{"formula": "B4GeZn", "sg": "Pmmm", "case": "at a pressure of 3 GPa", "xc": "DFT-PBEsol", "D(E) averaged from about 0.2 eV below to about 0.2 eV above E_F [states/eV per atom]": 0.207}
{"formula": "N2VZr", "sg": "P4/mmm", "xc": "DFT-PBE", "D(E) averaged from about 0.2 eV below to about 0.2 eV above E_F [states/eV per atom]": 0.736, "average v_F [10⁵ m/s]": 3.669, "spin polarisation near the Fermi level [%]": 47.31, "maximum site-projected spin moment [Bohr magnetons]": 1.233}
{"formula": "LiPd2Sb", "sg": "Fm-3m", "xc": "DFT (r2SCAN)", "D(E) averaged from about 0.2 eV below to about 0.2 eV above E_F [states/eV per atom]": 0.384, "average v_F [10⁵ m/s]": 8.526, "G_VRH [GPa]": 30.42, "E_VRH [GPa]": 83.78, "C11 [GPa]": 129.2, "C12 [GPa]": 105.5}
{"formula": "ordered NbMoS2.5Se1.5", "case": "2D sheet, in-plane strain: +1%, biaxial", "xc": "GFN1-xTB (tight binding)", "D(E) averaged from about 0.2 eV below to about 0.2 eV above E_F [states/eV per atom]": 0.869, "ΔE vs. the undeformed cell [meV/atom]": 1.973, "mean in-plane stress (σ_xx + σ_yy)/2 (negative in compression) [N/m]": 0.778}
{"formula": "Pt2CuAu", "sg": "Fm-3m", "xc": "DFT-PBEsol", "D(E) averaged from about 0.2 eV below to about 0.2 eV above E_F [states/eV per atom]": 0.907, "average v_F [10⁵ m/s]": 3.230}
{"formula": "CSi", "sg": "P63/mmc", "xc": "WC", "D(E) averaged from about 0.2 eV below to about 0.2 eV above E_F [states/eV per atom]": 0.134, "energy relative to the R3m phase [meV/atom]": 739.8}
{"formula": "PbSe3Zr", "sg": "R3m", "xc": "rev-vdW-DF2", "D(E) averaged from about 0.2 eV below to about 0.2 eV above E_F [states/eV per atom]": 0.200}
{"formula": "BN", "sg": "P-6m2", "xc": "DFT-PBE", "D(E) averaged from about 0.2 eV below to about 0.2 eV above E_F [states/eV per atom]": 0.212, "average v_F [10⁵ m/s]": 8.805}
{"formula": "AsCaFe2P", "sg": "I4mm", "case": "-1% uniaxial deformation along [100]", "xc": "DFT-PBEsol", "D(E) averaged from about 0.2 eV below to about 0.2 eV above E_F [states/eV per atom]": 0.482, "ΔE vs. the undeformed cell [meV/atom]": 1.111, "uniaxial stress σ (positive in tension) [GPa]": -2.200}
{"formula": "FeNi", "sg": "P4mm", "case": "relaxed from P4mm", "lab value": "FeNi (alloy, Fm-3m): ordered moment = 2.6 μB (for Fe, neutron diffuse scattering)", "xc": "MS2", "D(E) averaged from about 0.2 eV below to about 0.2 eV above E_F [states/eV per atom]": 0.690, "spin polarisation near the Fermi level [%]": -53.71, "maximum site-projected spin moment [Bohr magnetons]": 2.805}
{"formula": "CPbSiSn", "sg": "R3m", "case": "at the lattice parameters of GeSiCSn", "xc": "rev-vdW-DF2", "D(E) averaged from about 0.2 eV below to about 0.2 eV above E_F [states/eV per atom]": 0.292}
{"formula": "Co2NiRh", "sg": "R-3m", "xc": "DFT-PBEsol", "D(E) averaged from about 0.2 eV below to about 0.2 eV above E_F [states/eV per atom]": 1.344, "average v_F [10⁵ m/s]": 2.882, "spin polarisation near the Fermi level [%]": -48.96, "maximum site-projected spin moment [Bohr magnetons]": 1.766}
{"formula": "Ag2Cu3NiSn2", "sg": "Pm", "case": "+3% biaxial strain in the (100) plane, other dimensions held", "xc": "DFT-PBE", "D(E) averaged from about 0.2 eV below to about 0.2 eV above E_F [states/eV per atom]": 0.399, "direction-averaged in-plane stress σ_ip (positive for tension) [GPa]": 5.440}
{"formula": "S3SnTeW", "sg": "P3m1", "xc": "MS2", "D(E) averaged from about 0.2 eV below to about 0.2 eV above E_F [states/eV per atom]": 0.549}
{"formula": "WTi3Si4", "sg": "Pm", "xc": "rVV10", "D(E) averaged from about 0.2 eV below to about 0.2 eV above E_F [states/eV per atom]": 0.585}
{"formula": "Te3V2", "sg": "R-3", "xc": "DFT-PBEsol", "D(E) averaged from about 0.2 eV below to about 0.2 eV above E_F [states/eV per atom]": 1.053, "spin polarisation near the Fermi level [%]": 82.63, "maximum site-projected spin moment [Bohr magnetons]": 2.010}
{"formula": "N4NbTa2V", "sg": "P3m1", "xc": "r2SCAN+rVV10", "D(E) averaged from about 0.2 eV below to about 0.2 eV above E_F [states/eV per atom]": 0.311}
{"formula": "BaBiNaNbO6", "sg": "F-43m", "case": "at a pressure of 4 GPa", "xc": "DFT-PBEsol", "D(E) averaged from about 0.2 eV below to about 0.2 eV above E_F [states/eV per atom]": 0.174}
{"formula": "Co3Pd", "sg": "Cmmm", "xc": "WC", "remark": "doubtful: the average over energy may be far from the value at the Fermi level itself, and can even change the other way", "D(E) averaged from about 0.2 eV below to about 0.2 eV above E_F [states/eV per atom]": 1.237}
{"formula": "rock salt NTi", "sg": "Fm-3m", "case": "+3% uniaxial deformation along [001]", "xc": "DFT-PBEsol", "D(E) averaged from about 0.2 eV below to about 0.2 eV above E_F [states/eV per atom]": 0.413, "average v_F [10⁵ m/s]": 7.149, "ΔE vs. the undeformed cell [meV/atom]": 14.70, "uniaxial stress σ (positive in tension) [GPa]": 15.52}
{"formula": "cubic O3RuSr", "case": "at a pressure of 7.5 GPa", "lab value": "O3RuSr (Pnma) at ambient pressure: ordered moment = 1.4 μB (for Ru, neutron powder diffraction)", "xc": "DFT-PBEsol", "D(E) averaged from about 0.2 eV below to about 0.2 eV above E_F [states/eV per atom]": 0.602, "spin polarisation near the Fermi level [%]": 8.87, "maximum site-projected spin moment [Bohr magnetons]": 0.872}
{"formula": "Ta", "sg": "Fm-3m", "xc": "DFT-PBE", "D(E) averaged from about 0.2 eV below to about 0.2 eV above E_F [states/eV per atom]": 1.192, "average v_F [10⁵ m/s]": 5.727}
{"formula": "CuS2", "sg": "Pnnm", "xc": "PBE+D3(BJ)", "D(E) averaged from about 0.2 eV below to about 0.2 eV above E_F [states/eV per atom]": 0.422, "energy relative to the Pa-3 phase [meV/atom]": 1.87}
{"formula": "Ni", "sg": "I4/mmm", "lab value": "Ni (Fm-3m): ordered moment = 0.6 μB (for Ni, reduced to saturation at 0 K)", "xc": "WC", "D(E) averaged from about 0.2 eV below to about 0.2 eV above E_F [states/eV per atom]": 1.327, "average v_F [10⁵ m/s]": 3.373, "spin polarisation near the Fermi level [%]": -61.31, "maximum site-projected spin moment [Bohr magnetons]": 0.607}